* AlGaN2 (P4/mmm, tetragonal): DFT-PBEsol bulk modulus B 249 GPa
* IrO8V3 (C2/m, monoclinic): MACE-MPA-0 (machine-learned potential) bulk modulus B 211 GPa
* Ga4SSeTe2 (Pm, monoclinic): MACE-MPA-0+D3(BJ) (machine-learned potential) bulk modulus B 35 GPa
* titanium (Ti) (Fm-3m, cubic): DFT-PBE bulk modulus B 107 GPa [expt.: Ti (α (hcp), P63/mmc): bulk modulus 105.1 GPa]
* BiCs2S6Ta (Fm-3m, cubic): PET-OMAD-S (machine-learned potential) bulk modulus B 49 GPa
* CoRu3Si8 (Pm-3m, cubic): PET-OMat-S (machine-learned potential) bulk modulus B 153 GPa
* V2InO4 (Fd-3m): SevenNet-l3i5 (machine-learned potential) (remark: not the ground state) bulk modulus B 146 GPa
* InF3 (Pm-3m): r²SCAN+SOC bulk modulus B 97 GPa
* Mg2CdZnS4 (P3m1), on the lattice of Mg2CdZnSe4: PET-OMAD-S+D3(BJ) (machine-learned potential) bulk modulus B 35 GPa
* AgAu4 (C2/m, monoclinic): EAM (force field) bulk modulus B 154 GPa
* CrCsS2 (R-3m, rhombohedral): DFT-r2SCAN bulk modulus B 57 GPa
* AgCo2Ta (Fm-3m, cubic): PET-OMat-S (machine-learned potential) bulk modulus B 194 GPa
* C2HfTi (P4/mmm, tetragonal): DFT-r2SCAN bulk modulus B 252 GPa
* L12 NbZn3 (Pm-3m, cubic): DFT (LDA) bulk modulus B 161 GPa
* Al2InN4Y (C2/m, monoclinic): PET-OMAD-S (machine-learned potential) bulk modulus B 195 GPa
* Cd2MgSe3 (P3m1, trigonal): DFT-PBEsol bulk modulus B 51 GPa
* cubic perovskite lead zirconate: PET-OMAD-S (machine-learned potential) bulk modulus B 159 GPa [expt.: PbZrO3 (orthorhombic (I), Pbam): bulk modulus 154 GPa (Birch-Murnaghan fit with K' fixed at 4, high-pressure X-ray diffraction)]
* FeMoNi2 (Pmmm, orthorhombic): MACE-MPA-0 (machine-learned potential) bulk modulus B 194 GPa
* GeNi3Si3Ti (Pm, monoclinic): MACE-MPA-0 (machine-learned potential) bulk modulus B 141 GPa
* O6Pb2SnTi (P4/mmm, tetragonal): DFT (LDA) bulk modulus B 190 GPa
* GaBAsSb (R3m): DFT-PBE bulk modulus B 74 GPa
* Ba2CdO3 (C2/c, monoclinic): MACE-MPA-0 (machine-learned potential) bulk modulus B 54 GPa
* GeSSe (Pc, monoclinic): PET-MAD-S 1.6 (machine-learned potential) bulk modulus B 23 GPa
* As3GaIn2 (I-4m2, tetragonal), constrained to the In2GaP3 lattice: DFT-PBEsol bulk modulus B 97 GPa
* C6NbTa5 (P-6, hexagonal): SevenNet-0 (machine-learned potential) bulk modulus B 306 GPa
* AlAsGaSb (P3m1, trigonal): DFT (LDA) bulk modulus B 64 GPa
* CNbV (P2/m, monoclinic): PET-OMat-S (machine-learned potential) bulk modulus B 205 GPa
* BiSbSeTe2 (P21/m, monoclinic): MACE-MPA-0+D3(BJ) (machine-learned potential) bulk modulus B 34 GPa
* FeSi-type AuBe: DFT-PBEsol bulk modulus B 166 GPa
* Ni3Cu3Sn2 (Amm2): MACE-MPA-0 (machine-learned potential) bulk modulus B 131 GPa
* B1 aluminum nitride: DFT-PBE bulk modulus B 245 GPa [expt.: bulk modulus 295 GPa (powder, diamond anvil cell equation of state)]
* AlN3Zr4 (P63/mmc, hexagonal): PET-MAD-S 1.6 (machine-learned potential) bulk modulus B 163 GPa